Compound  Symmetry  lab value  Method  Remark  Result
PtFe$_{2}$CaO$_{6}$  No. 15  -  r2SCAN meta-GGA  -  computed least direct gap 1.62 eV
ordered Na$_{0.5}$Li$_{0.5}$BaF$_{3}$  No. 225  -  HSE06 hybrid DFT  -  computed least direct gap 8.51 eV
NaCl-type TlI  -  TlI (Cmcm): band gap = 2.8 eV  GGA-PBE  -  computed least direct gap 2.22 eV
Cu$_{3}$KTe$_{2}$  No. 12  -  HSE06 hybrid DFT  -  computed least direct gap 1.13 eV
VCu$_{3}$O$_{4}$  No. 121  optical gap = 1.17 eV (roughly, at an unstated temperature, by diffuse reflectance, on a powder)  HSE06 hybrid DFT  -  computed least direct gap 1.98 eV; density 5.35 g/cm³
Bi$_{2}$K$_{3}$Br$_{9}$  No. 150  -  HSE06 hybrid DFT  -  computed least direct gap 3.48 eV
MnRuF6  R-3  -  r2SCAN meta-GGA  -  computed least direct gap 0.47 eV
MnCa$_{4}$O$_{5}$  No. 10  -  r2SCAN+U  -  computed least direct gap 2.81 eV
Mo$_{3}$LiSe$_{3}$  No. 12  -  HSE06 hybrid DFT  -  computed least direct gap 0.37 eV
CrI$_{3}$O$_{9}$  No. 173  -  r2SCAN meta-GGA  -  computed least direct gap 2.62 eV
CsLiSO4  F-43m  -  r2SCAN meta-GGA  -  computed least direct gap 6.03 eV
Pu$_{3}$Na$_{5}$O$_{12}$  No. 148  -  r2SCAN meta-GGA  -  computed least direct gap 0.87 eV
NbYN$_{2}$I$_{2}$  No. 13  -  HSE06 hybrid DFT  -  computed least direct gap 2.21 eV
ReRuCl$_{6}$  No. 146  -  r2SCAN+rVV10  -  computed least direct gap 1.06 eV
ordered Cs$_{0.8}$K$_{0.2}$Au  No. 166  -  GGA-PBE  -  computed least direct gap 2.22 eV
SrSiF$_{6}$  No. 148  -  r2SCAN0  -  computed least direct gap 11.46 eV; density 3.48 g/cm³; energy above competing phases 29 meV/atom
Ag3AsS3  R3c  smallest direct gap = 2.17 eV (optical absorption)  HSE06 hybrid DFT  -  computed least direct gap 2.47 eV
AgLaOS  No. 129  -  HSE06 hybrid DFT  -  computed least direct gap 2.38 eV
HfScBr$_{4}$F$_{2}$  No. 65  -  HSE06 hybrid DFT  -  computed least direct gap 0.96 eV
WAs$_{2}$Te$_{2}$  No. 156  -  HSE06 hybrid DFT  -  computed least direct gap 1.37 eV
calcio-olivine (Ca$_{2}$SiO$_{4}$)  -  density = 2.97 g/cm³ (γ (shannonite))  HSE06 hybrid DFT  -  computed least direct gap 6.06 eV; density 2.97 g/cm³; energy above competing phases -35 meV/atom
TaMnRb$_{2}$S$_{4}$  No. 93  -  r2SCAN+rVV10  -  computed least direct gap 0.20 eV
zircon-type TbPO$_{4}$  -  -  GGA-PBE  4f levels left out  computed least direct gap 5.86 eV
KSbF6  I4/m  KSbF6 (cubic, Ia-3): density = 3.457 g/cm³  PBE0  -  computed least direct gap 8.86 eV; density 2.46 g/cm³; energy above competing phases -258 meV/atom
AcPrN$_{2}$  No. 33  -  HSE06 hybrid DFT  4f levels left out  computed least direct gap 1.81 eV
ZnRbP  No. 194  -  HSE06 hybrid DFT  -  computed least direct gap 1.41 eV; density 3.79 g/cm³; energy above competing phases -79 meV/atom
As2Se2S  Cm  -  HSE06 hybrid DFT  -  computed least direct gap 0.88 eV
HfLiRbF$_{6}$  No. 63  -  HSE06 hybrid DFT  -  computed least direct gap 9.43 eV
PdPb$_{2}$Cl$_{6}$  No. 2  -  HSE06 hybrid DFT  -  computed least direct gap 2.79 eV
InSrTl$_{3}$Te$_{3}$  No. 42  -  HSE06 hybrid DFT  -  computed least direct gap 0.65 eV
BeZn$_{3}$Se$_{4}$  No. 215  -  HSE06 hybrid DFT  -  computed least direct gap 2.93 eV; density 5.03 g/cm³; energy above competing phases 21 meV/atom
ordered Ba$_{0.5}$Ca$_{0.5}$B$_{2}$O$_{4}$  No. 3  -  HSE06 hybrid DFT  -  computed least direct gap 6.59 eV